| formula | symmetry | system | functional | remark | result | measured |
|---|---|---|---|---|---|---|
| rutile GeO2 | - | - | GW (G₀W₀@PBE) | - | computed band gap 4.05 eV | band gap = 4.68 eV (rutile, 10 K, optical absorption) |
| TaTi3Se8 | P-3m1, trigonal | (0001) biaxial strain, ε = +2.4% | GFN1-xTB (tight binding) | doubtful: it relaxed to a cell whose proportions differ from the given one's by over 8% | density of states within about 0.4 eV of the Fermi level 0.953 states/eV per atom; energy relative to the unstrained cell 8.219 meV/atom; mean in-plane stress, positive in tension 2.413 GPa | - |
| In2ScAlN4 | Cm | - | GGA-PBE | - | volume 14.2 Å³ per atom | - |
| ScAl2 | Fd-3m, cubic | cell parameters taken from ScCo2 | WC | - | density of states within about 0.2 eV of the Fermi level 0.584 states/eV per atom | - |
| ZnCd2F2Br4 | Pmmm, orthorhombic | - | r²SCAN | - | energy relative to the I4/mmm order -10.96 meV/atom | - |
| ZrMoN2 | P-6m2, hexagonal | +4.5% [1-100]/[11-20] shear strain | PET-MAD-S 1.6 (machine-learned potential) | - | energy relative to the unstrained cell 8.655 meV/atom; shear stress 5.751 GPa | - |
| Pb2SeTe | P4/mmm | - | HSEsol | - | computed smallest direct gap 0.530 eV | PbSe0.5Te0.5 (alloy, Fm-3m): band gap = 0.3 eV (300 K, optical gap) |
| Ga2AlAs2Sb | P3m1, trigonal | +1.5% axial strain along [11-20] at fixed cross-section | GGA-PBEsol | - | energy relative to the unstrained cell 1.874 meV/atom; uniaxial stress, positive in tension 1.654 GPa | - |
| Ni3Ag3Sn2 | R3m, rhombohedral | under 20 GPa | GGA-PBEsol | - | density of states within about 0.2 eV of the Fermi level 0.429 states/eV per atom | - |
| Ba2ZrTiO6 | Fm-3m, cubic | - | GGA-PBEsol | - | volume 13.6 Å³ per atom | - |
| Cd2OS | P3m1, trigonal | (0001) biaxial strain, ε = +1.2% | GGA-PBEsol | - | strain normal to the (0001) plane -1.232 % | - |
| Hf2CSi | R-3m, rhombohedral | cell parameters taken from Ta2CSi | GGA-PBE | - | density of states within about 0.2 eV of the Fermi level 0.296 states/eV per atom; mean Fermi velocity 6.292 10⁵ m/s | - |
| ReMoS2Te2 | P3m1, trigonal | (0001) biaxial strain, ε = +0.8% | PBE+D3(BJ) | - | computed band gap 0.00 eV | - |
| NbAlBi | Cc | - | DFT-LDA | doubtful: it includes the strain energy of another functional's geometry | energy of formation 0.05 eV per atom | - |
| Hf2ZrTiO8 | Pmm2, orthorhombic | (001) biaxial strain, ε = +2% | GGA-PBE | - | lattice constant a 4.050 Å; lattice constant b 6.495 Å; lattice constant c 9.223 Å; density 4.271 g/cm³; mean distance to the nearest neighbour 1.949 Å; shortest distance from Zr to its first shell of neighbours 1.969 Å | - |
| ZrVSi2 | Cmmm, orthorhombic | - | rVV10 | - | density of states at the Fermi level 0.535 states/eV per atom; mean Fermi velocity 3.873 10⁵ m/s | - |